| Compound | Symmetry | System | Method | Remark | Result | observed |
|---|---|---|---|---|---|---|
| indium gallium aluminum antimonide In3GaAl2Sb6 | Cm, #8 | -0.8% biaxial strain in the (100) plane | DFT (LDA) | doubtful: the gap is so narrow that the bands may be crossed or inverted | calculated lowest direct bandgap 0.026 eV | - |
| NaMnO2 | P-1 | - | DFT (PBE) | - | calculated electronic band gap 1.64 eV | - |
| In2GeSiO7 | Cm | +2.4% biaxial strain in the (001) plane | PBE+D3 | doubtful | harmonic mean of the directional hole effective masses 1.607 m_0 | - |
| gold selenide Au2Se3 | Fdd2, #43 | - | DFT (PBE) | - | minimum optical phonon frequency ω_min at the Γ point (imaginary modes negative) 49.48 cm⁻¹ | - |
| orthorhombic SrSnO3 | Pnma | - | SevenNet-l3i5 (machine-learned potential) | - | atomic volume 13.8 Å3/atom | volume = 13.13 Å³/atom (diffraction) |
| Hf-Ta-Al compound Hf3Ta2Al3 | P6_3/mcm, #193 | - | DFT (PBEsol) | - | E_f -0.31 eV/atom | - |
| Cd6S5Se | P3m1, #156 | - | DFT (PBE) | - | E_f -0.65 eV/atom | - |
| rutile HfO2 | - | - | MACE-MPA-0+D3(BJ) (machine-learned potential) | - | E_f -3.76 eV/atom | HfO2 (phase not stated): formation enthalpy = -1113 kJ/mol, or -3.845 eV/atom (298 K) |
| L11 NiCu | R-3m, #166 | at 3 GPa | DFT (PBEsol) | doubtful | density of states within about 0.2 eV of the Fermi energy 0.838 states/eV per atom | - |
| niobium vanadium oxide NbVO5 | Cm, #8 | -1.6% biaxial strain in the (001) plane | DFT (PBEsol) | - | CBM effective mass 1.38 m_0 | - |
| aluminum chloride AlCl3 | C2/m, #12 | - | DFT (r2SCAN) | - | CBM effective mass 1.00 m_0 | - |
| tetragonal Ta5Si3 | - | +1% biaxial strain in the (001) plane | SevenNet-l3i5 (machine-learned potential) | - | elastic strain energy 2.790 meV/atom; average in-plane stress (σxx + σyy)/2 (tensile > 0) 2.757 GPa | - |
| Pt2Ni2GeSi3 | Pm | - | DFT (PBE) | - | E_f -0.53 eV/atom | - |
| NbTi3Si2Ge2 | Pm, #6 | +3% biaxial strain in the (001) plane | r2SCAN+D3(BJ) | doubtful: it includes the strain energy of another functional's geometry | elastic strain energy 23.88 meV/atom | - |
| ordered Sn0.5Si0.5O2 | Cmmm, #65 | at 6 GPa | SCAN | - | calculated lowest direct bandgap 2.764 eV | - |
| WC-type NbN | P-6m2 | at 10 GPa | DFT (PBE) | without LO-TO splitting | maximum zone-center phonon frequency (no LO-TO splitting) 557 cm⁻¹ | - |
| nickel palladium silicide Ni3PdSi4 | Pm, #6 | -2.4% uniaxial strain along [010] | DFT (PBEsol) | - | cell parameter a 5.278 Å; lattice constant b 3.312 Å; c-axis lattice parameter 5.728 Å; calculated density 6.549 g/cm^3; mean distance to the closest neighbouring atom 2.299 Å; shortest Si nearest-neighbour distance 2.236 Å | - |
| Re4SSeTe6 | P3m1, #156 | - | rev-vdW-DF2 | - | calculated electronic band gap 0.00 eV | - |
| spinel ZnCr2S4 | Fd-3m, #227 | spins ferromagnetic | DFT (PBE) | - | total magnetic moment per atom 0.86 μ_B/atom | ZnCr2S4 (Fd-3m): saturation moment per atom = 0.8571 μB (single crystal, in a saturating field, 1.5 K, pulsed-field magnetisation) |
| MoGe2 | Pnma | -3% biaxial strain in the (001) plane | DFT (PBEsol) | - | cell parameter a 6.133 Å; lattice constant b 3.332 Å; c-axis lattice parameter 8.700 Å; calculated density 9.013 g/cm^3; mean distance to the closest neighbouring atom 2.545 Å; shortest Mo nearest-neighbour distance 2.572 Å | MoGe2 (Pnma): a = 6.343, b = 3.451, c = 8.582 Å (diffraction, on the paper's own axes); unstrained MoGe2 (β, MoSi2 type, I4/mmm): density = 8.91 g/cm³ (calculated from X-ray cell) |
| Co-Cu-Al compound CoCu2Al | P4mm, #99 | - | WC | - | density of states within about 0.2 eV of the Fermi energy 0.500 states/eV per atom; avg. Fermi velocity vF 3.672 10⁵ m/s; spin polarization near EF 12.29 %; highest spin moment of any atom 0.241 μB | - |
| ordered Ge0.2Si0.8C | I-4, #82 | -1% uniaxial strain along [110] | GFN1-xTB (tight binding) | doubtful | CBM effective mass 0.41 m_0 | - |
| MgBrI | P3m1, #156 | +0.8% uniaxial strain along [11-20] | GW (G₀W₀@PBE) | - | calculated electronic band gap 4.84 eV | - |
| calcium iron oxide Ca3Fe2O6 | I4/mmm, #139 | - | PET-OMat-S (machine-learned potential) | without LO-TO splitting | maximum zone-center phonon frequency (no LO-TO splitting) 670 cm⁻¹ | - |